| crystal | symmetry | case | measured | theory | remark | theoretical Eg [eV] |
|---|---|---|---|---|---|---|
| CsCrP2Se7 | C2 | -0.5% uniaxial strain along [100] | - | PBEsol | - | 0.74 |
| Zn4S3Se | P3m1 | at 4.5 GPa | - | HSE06@PBE | - | 2.98 |
| W2MoCrN4 | Cm | -0.75% biaxial strain in the (100) plane | - | PBEsol | doubtful | 0.00 |
| ordered BaZr0.5Hf0.5O3 | Fm-3m | on the lattice of Ba2ZrTiO6 | - | HSEsol | - | 5.03 |
| BN | F-43m | -3% uniaxial strain along [111] | unstrained BN (cubic, F-43m): band gap 6.4 eV | GFN1-xTB (tight binding) | - | 9.70 |
| ordered Mg0.5Cd0.5GeP2 | I-4 | +2.4% biaxial strain in the (001) plane | - | HSE06@PBE | - | 1.88 |
| ordered Sn0.5Ge0.5S0.5Se0.5 | - | free-standing 2D crystal | - | PBE | - | 0.90 |
| Cd5Hg3Te8 | Pm | Pm order with 54% unlike pairs | - | mBJ | - | 0.97 |
| Y3Sc2AlN6 | Cm | - | - | r2SCAN | - | 0.63 |
| Ga5AlN6 | P31m | - | - | HSE06@PBE | - | 3.59 |
| GeSi9 | Cm | -1% uniaxial strain along [010] | - | GFN1-xTB (tight binding) | - | 0.43 |
| W3Re | P2/m | +1% biaxial strain in the (001) plane | unstrained W3Re (A15, Pm-3n): band gap 0 eV (a metal, no gap) | PBEsol | - | 0.00 |
| ordered ZnS0.25Se0.25Te0.5 | Pm | - | - | PBE0@PBE | - | 1.89 |
| iodargyrite (AgI) | - | - | band gap 2.8 eV (wurtzite, 300 K) | PBEsol | - | 1.23 |
| GaAl5P6 | Cm | +3% biaxial strain in the (100) plane | - | LDA | - | 1.13 |
| SbNbC2 | - | free-standing 2D crystal, -2.4% uniaxial strain in its plane, at right angles to a shortest lattice vector | - | HSE06@PBE | - | 1.25 |
| Mg2AsBr | R-3m | +1% biaxial strain in the (10-10) plane | - | TPSS | - | 0.76 |
| Na6ZnSn2 | C2/m | - | - | r2SCAN | doubtful: the gap is so narrow that the bands may be crossed or inverted | 0.08 |
| Ti4Al2CN | P-3m1 | +1.5% biaxial strain in the (0001) plane | - | SCAN | - | 0.00 |
| SiO2 | Ima2 | -0.75% uniaxial strain along [100] | unstrained SiO2 (phase not stated): band gap 9.0 eV (300 K) | HSE06@PBE | - | 7.43 |
| ordered PbS0.5Se0.5 | P2/m | - | PbS0.5Se0.5 (alloy, Fm-3m): band gap 0.33 eV (300 K) | HSE06 | - | 0.71 |
| Pb6SSe2Te3 | C2/m | +3.6% biaxial strain in the (001) plane | - | PBE0@PBE | - | 1.16 |
| ordered AlP0.5As0.5 | R3m | - | - | PW91 | - | 1.42 |
| alpha-Ge3N4 | - | +2% biaxial strain in the (0001) plane, other dimensions held | - | LDA | - | 1.83 |